A (100)-cut slab of cesium rubidium iodide (Cs3Rb2I5) (about 8 Å thick ({211} on the underlying cubic axes), with Na for the outermost Cs) was studied in HSE06 hybrid DFT, where its calculated smallest valence-to-conduction band gap at the same k-point equals 4.713 eV.
A (11-20) slab of magnesium zinc oxide (MgZn2O3) (P-3m1, No. 164) (6.0 Å film) was studied in HSE06 hybrid DFT, where its calculated smallest valence-to-conduction band gap at the same k-point equals 2.231 eV. Experimentally, MgZn2O3 (alloy, P63mc) has a band gap of 3.99 eV (film, optical transmission).
A (11-20) slab of indium scandium oxide (InScO3) (R3m, No. 160) (3.4 Å film) was studied in GGA-PBEsol, where its calculated smallest valence-to-conduction band gap at the same k-point equals 2.138 eV.
Within HSE06 hybrid DFT, the cubic mercury(II) fluoride (1 1 0) surface (21.5 Å film) is found to have a calculated smallest valence-to-conduction band gap at the same k-point of 2.785 eV.
LiSeAsS (Cm) was studied in optB88-vdW, where its calculated smallest valence-to-conduction band gap at the same k-point equals 0.587 eV.
Within r2SCAN+rVV10, an atomically thin sheet of tin platinum selenide (SnPtSe4) (C2/m, No. 12) (1 layer) is found to have a calculated smallest valence-to-conduction band gap at the same k-point of 1.488 eV.
Ca2CdAsSb (Cmc2_1, No. 36) was studied in r2SCAN meta-GGA, where its calculated smallest valence-to-conduction band gap at the same k-point equals 1.117 eV.
The (001) surface of BiAlO3 (Pcca) (4.9 Å film) was studied in GW (G0W0 from r2SCAN), where its calculated smallest valence-to-conduction band gap at the same k-point equals 4.677 eV.
Within HSE06 hybrid DFT, the SnGe4C (0 1 0) surface (Cm, No. 8) (3.8 Å film) is found to have a calculated smallest valence-to-conduction band gap at the same k-point of 1.371 eV.
the SnGe4Se2Te3 (11-20) surface (R3m, No. 160) (8.3 Å film) was studied in r2SCAN meta-GGA, where its calculated smallest valence-to-conduction band gap at the same k-point equals 1.040 eV.
Within HSE03, the (100) surface of GaAlBAs3 (Imm2) (11.3 Å film) is found to have a calculated smallest valence-to-conduction band gap at the same k-point of 1.149 eV.
the Al5AsSb4 (1 0 0) surface (Imm2, No. 44) (8.6 Å film) was studied in HSE12s+SOC, where its calculated smallest valence-to-conduction band gap at the same k-point equals 1.329 eV.
Within HSE06+D3, an atomically thin sheet of WSTe (R3m, No. 160) (4 layers) is found to have a calculated smallest valence-to-conduction band gap at the same k-point of 2.021 eV.
the tellurium (0 1 0) surface (P2_12_12_1, No. 19) (8.5 Å film) was studied in HSE06 hybrid DFT, where its calculated smallest valence-to-conduction band gap at the same k-point equals 0.988 eV. In experiments on bulk Te (hexagonal, P3121), the band gap is 0.33 eV.
Within HISS+SOC, an atomically thin sheet of zinc bismuth fluoride (ZnBi2F12) (P-1, No. 2) (1 layer) is found to have a calculated smallest valence-to-conduction band gap at the same k-point of 5.440 eV.
scandium titanium oxide (Sc2TiO5) (Cmcm, No. 63) was studied in HSE03, where its calculated smallest valence-to-conduction band gap at the same k-point equals 4.830 eV.